Simulation summary

LDA predicts that LiCo2Sn (Fm-3m) (on the lattice of LiPd2Sn) has a net spin moment of 0.0 μB/atom. GGA-PBE gives SiO$_2$ (#5) ((001) biaxial strain, ε = +0.75%) a V/N of 18 Å3/atom. Experimentally, unstrained SiO2 (P3221) has a volume of 12.58 Å³/atom (298 K, diffraction). PET-MAD-S 1.6 (machine-learned potential) gives InScAl$_2$N$_4$ (#156) a stiffness matrix element C44 of 56.25 GPa. GGA-PBEsol gives ordered Si$_{0.5}$Ge$_{0.5}$ (#119) a calculated density of 5.031 g/cc, a nearest-neighbor distance averaged over all atoms of 2.559 angstrom, a lattice parameter a of 4.933 angstrom, a unit cell dimension c of 2.732 angstrom and a ⟨d$_{NN}$⟩ (Si site, 6-fold coordination) of 2.617 angstrom. PET-MAD-S 1.6 (machine-learned potential) predicts that NaCuTiN$_2$ (#115) has a V/N of 14 Å3/atom. r2SCAN+D3(BJ) gives SnWS$_3$Se (#156) (+2% biaxial strain parallel to (0001), zero out-of-plane strain) a nearest-neighbor distance averaged over all atoms of 2.541 angstrom, a min. Sn–1NN distance of 2.569 angstrom and a maximum distance from Sn to its first-shell neighbors of 2.575 angstrom. GGA-PBEsol gives Ni3Fe (R-3m) (+1% biaxial strain in the (11-20) plane) an electronic density of states near the Fermi level (within about 0.2 eV) of 1.214 states/eV per atom, an average electron speed at the Fermi level of 2.685 10⁵ m/s, a spin polarisation near the Fermi level of -66.25 %, a max. atomic spin moment m$_s$ of 2.457 Bohr magnetons, a strain energy per atom of 2.570 meV atom⁻¹ and an average of the two in-plane principal stresses (tension taken as positive) of 4.049 GPa. In experiments on unstrained Ni3Fe (phase not stated), the ordered moment is 2.97 μB (for Fe, ordered alloy, order about 0.9 assumed, neutron diffraction). GGA-PBE gives Fe$_2$CoNi (#156) a V/N of 11 Å3/atom. LDA gives InAlO$_3$ (#194) ((10$\bar{1}$0) biaxial strain, ε = -1%) an average electron effective mass of 0.28 m_e. PBE+D3(BJ) gives Ge3SiO8 (P2/m) (+0.8% biaxial strain in the (010) plane) a theoretical lowest direct bandgap of 2.065 eV. MACE-MPA-0 (machine-learned potential) predicts that BaSrNb$_2$O$_6$ (#225) has an E$_{form}$ of -2.9 eV per atom. revTPSS gives Mo$_4$SSe$_3$Te$_4$ (#6) (under uniaxial strain of -2.4% in the [010] direction) a theoretical band gap E$_g$ of 0.4 eV.